DFT results

We ran GGA-PBE on CaIrO3 in Cmcm (remark: in its own antiferromagnetic order) and found that its magnetic moment is 0.00 μB/atom. Measurements on it find a saturation moment per atom of 0.008 μB (polycrystal, 5 K, SQUID magnetometry). We ran RPBE on rock salt EuTe in Fm-3m and found that its magnetic moment is 3.50 μB/atom. We ran r2SCAN+D4 on Pd2HfIn in Fm-3m and found that its magnetic moment is 0.00 μB/atom. We ran revPBE on CuAl2-type FeGe<sub>2</sub> (remark: in its own antiferromagnetic order) and found that its magnetic moment is 0.00 μB/atom. We ran optB86b-vdW on trigonal Br<sub>2</sub>Fe in P-3m1 (remark: in its own antiferromagnetic order) and found that its magnetic moment is 0.00 μB/atom. When Br2Fe (P-3m1) is measured, the saturation moment per atom is 1.416 μB (in a saturating field, 4.2 K, magnetization above the metamagnetic transition at 3.15 T). When L12 Rh<sub>3</sub>Ta is calculated with vdW-DF-cx, the magnetic moment is 0.00 μB/atom. When monoclinic CoLi<sub>3</sub>MnNiO<sub>6</sub> in C2 is calculated with BEEF-vdW (remark: in its own antiferromagnetic order), the magnetic moment is 0.00 μB/atom. When tetragonal Ge<sub>3</sub>Nb<sub>5</sub> is calculated with DFT-LDA, the magnetic moment is 0.00 μB/atom. When half-Heusler MnPtSn is calculated with DFT-LDA, the magnetic moment is 1.10 μB/atom. As measured, it has a saturation moment per atom of 1.17 μB (C1b). When ilmenite (FeO<sub>3</sub>Ti) is calculated with rVV10, the magnetic moment is 0.80 μB/atom. When L12 FeNi<sub>3</sub> is calculated with revTPSS, the magnetic moment is 1.23 μB/atom. As measured, it has a saturation moment per atom of 1.2 μB (Cu3Au type, ordered, approximate). We ran r2SCAN-L on tetragonal Si<sub>2</sub>Th<sub>3</sub> in P4/mbm and found that its magnetic moment is 0.00 μB/atom. We ran B3LYP on α-CoI<sub>2</sub> in P-3m1 (remark: it relaxed far from the starting structure; in its own antiferromagnetic order) and found that its magnetic moment is 0.00 μB/atom. When cubic Bi<sub>4</sub>Ce<sub>3</sub>Pd<sub>3</sub> in I-43d is calculated with vdW-DF3-opt2, the magnetic moment is 0.00 μB/atom. When VAu2 in Cmcm is calculated with GGA-PBE (remark: in its own antiferromagnetic order), the magnetic moment is 0.00 μB/atom. When AlB2-type B<sub>2</sub>Mn is calculated with GGA-PBE (remark: in its own antiferromagnetic order), the magnetic moment is 0.00 μB/atom. In the lab, it shows a saturation moment per atom of 0.0833 μB (AlB2 type, bulk magnetic measurements). When CdCl2-type I<sub>2</sub>Ni is calculated with OFR2 (remark: in its own antiferromagnetic order), the magnetic moment is 0.00 μB/atom. When monoclinic MoO<sub>2</sub> is calculated with r2SCAN+D4, the magnetic moment is 0.00 μB/atom. We ran AM05 on cubic Co<sub>2</sub>Sc in Fd-3m and found that its magnetic moment is 0.00 μB/atom. When orthorhombic GdPt in Pnma is calculated with HSE06 hybrid DFT, the magnetic moment is 3.58 μB/atom. In experiments on it, the saturation moment per atom is 3.35 μB (polycrystal, 4.2 K, spontaneous magnetization). When C15 V<sub>2</sub>Zr is calculated with BEEF-vdW, the magnetic moment is 0.00 μB/atom. We ran HSE06 hybrid DFT on tetragonal Mo<sub>2</sub>N and found that its magnetic moment is 0.00 μB/atom. We ran vdW-DF3-opt2 on TiOCl in Pmmn and found that its magnetic moment is 0.00 μB/atom. We ran optB86b-vdW on red bronze KMo3O9 in C2/m and found that its magnetic moment is 0.00 μB/atom.